## SiO2 (silica) [Pna2_1]
GW (G0W0 from PBE) results
theoretical smallest direct gap: 8.848 eV
experiment: SiO2 (P42/mnm): optical gap = 8.75 eV (single crystal, 290 K, optical absorption threshold)

## WMoS3Se [Cm], -3% (100) biaxial strain
HSE06@PBE results
theoretical smallest direct gap: 1.677 eV

## BiSb3Se3Te3 [R3m], +0.8% (001) biaxial strain
HSE06 hybrid DFT results
remark: doubtful: the step to a band edge, which was taken from another method's bands, may not hold here
theoretical smallest direct gap: 0.251 eV

## GaAl2B2N5 [Cm]
DFT-LDA results
theoretical smallest direct gap: 3.027 eV